Calculated properties

HfTcSb (space group Pnma); DFT-r2SCAN; formation energy per atom: -0.40 eV atom⁻¹
Bi2AgKS4 (space group R-3m, no. 166); PBEsol, harmonic; average force constant of the Ag atoms from DFT-PBEsol: 33 N/m
orthorhombic hydrogen chloride; r²SCAN+rVV10; D_calc: 1.68 g/cm3; decomposition energy (negative if stable): -526 meV per atom; cohesive energy per atom: 2.46 eV atom⁻¹; vs measured: density 1.56 g/cm³ (solid, corrected to 0 K)
NiTiNa2H6 (space group P4/mmm, no. 123); DFT-PBEsol; D_calc: 2.86 g/cm3; N(EF): 0.27 per eV per atom
BiBaCs (space group Pnma, no. 62); r²SCAN+rVV10; magnetic moment per atom: 0.00 Bohr magnetons per atom
Ag2O (space group I41/amd); HSE06 with spin-orbit coupling; HSE06+SOC band gap: 0.00 eV; E_inv (HSE06, negative for inverted bands): 1.73 eV; topological bandgap Eg,topo (HSE06): 0.00 eV
Sc2RhBr2 (space group I4/mmm); r²SCAN+rVV10; formation energy per atom: -1.26 eV atom⁻¹
Li2CaSi (space group Fm-3m); DFT-r2SCAN; formation energy per atom: -0.37 eV atom⁻¹
InNa5O4 (space group Pmmn, no. 59); G₀W₀@r²SCAN (with r²SCAN's spin-orbit coupling added); calculated smallest direct gap from G0W0 with spin-orbit coupling: 4.25 eV; calculated G0W0+SOC direct–fundamental gap difference: 0.00 eV
Hg2OCl (space group C2/m, no. 12); r²SCAN+rVV10; formation energy per atom: -0.55 eV atom⁻¹
RbBaAlF6 (space group F-43m); DFT-r2SCAN; average volume per atom: 15.1 Å3/atom
TiCoRhBe (space group F-43m); DFT-r2SCAN; phonon-limited resistivity at 300 K along the most conductive direction (r2SCAN): 11.00 micro-ohm cm; resistivity anisotropy ρ_max/ρ_min (r2SCAN): 1; phonon contribution to the resistivity at 77 K (Ziman formula, r2SCAN meta-GGA): 1.24 micro-ohm cm; phonon-limited (1/ρ)(dρ/dT) at T = 300 K: 0.41 % per K; Drude momentum relaxation time at T = 300 K calculated with r²SCAN: 138.3 fs; unscreened plasma frequency ωp from the r²SCAN functional: 1.79 eV
OF2 (space group Aea2), no spin; r²SCAN+rVV10; D_calc: 2.16 g/cm3; cohesive energy per atom: 1.56 eV atom⁻¹
AlPd3Ca2 (space group R-3m, no. 166); DFT-r2SCAN; formation energy per atom: -0.82 eV atom⁻¹
lithium metaborate (LiBO2) (space group Pna21, no. 33), window: 770 1250; DFT-PBEsol (remark: with a line 82% as strong at 834 cm⁻¹); frequency of the strongest IR mode between 770 and 1250 cm⁻¹: 885 cm⁻¹
CsBr2F (space group P4/mmm); r²SCAN+rVV10; shear modulus G: 7 GPa; elastic modulus: 18.9 GPa
ThUBe26 (space group F432); DFT-r2SCAN; D_calc: 4.29 g/cm3; decomposition energy (negative if stable): 1 meV per atom; cohesive energy per atom: 4.08 eV atom⁻¹; N(EF): 0.22 per eV per atom
LiBiO3 (space group R-3); DFT-r2SCAN; formation energy per atom: -1.29 eV atom⁻¹
In2AuNa (space group Cmcm, no. 63); DFT-r2SCAN; solar absorptance αs (flat surface): 35 %; localised surface plasmon Q factor (−ε1/ε2) for 633 nm light: 0.46; power reflection coefficient at 633 nm: 64 %; visible light transmittance of a film 10 nm thick: 23 %; reflectance contrast between polarisations at 633 nm: 6 points; ωp,mid/ωp,max (principal values): 1
GeSiAsH (space group Pnma, no. 62); r²SCAN+D4; D_calc: 3.75 g/cm3; decomposition energy (negative if stable): 56 meV per atom
Sr2K5P3 (space group P63mc, no. 186); a learned potential, Reuss's bound at 300 K, on a structure that the potential relaxed and DFT didn't; KR (300 K, MLIP): 22.3 GPa
orthorhombic Cu2BaSe2; r²SCAN+rVV10; average volume per atom: 21.3 Å3/atom; vs measured: volume 21.75 Å³/atom (diffraction)
Al6PtCa (space group P4/mmm, no. 123); DFT-PBE; calculated VBM–CBM gap: 0.00 eV
TaTe2O6Cl (space group P-1, no. 2); r²SCAN+rVV10; formation energy per atom: -1.79 eV atom⁻¹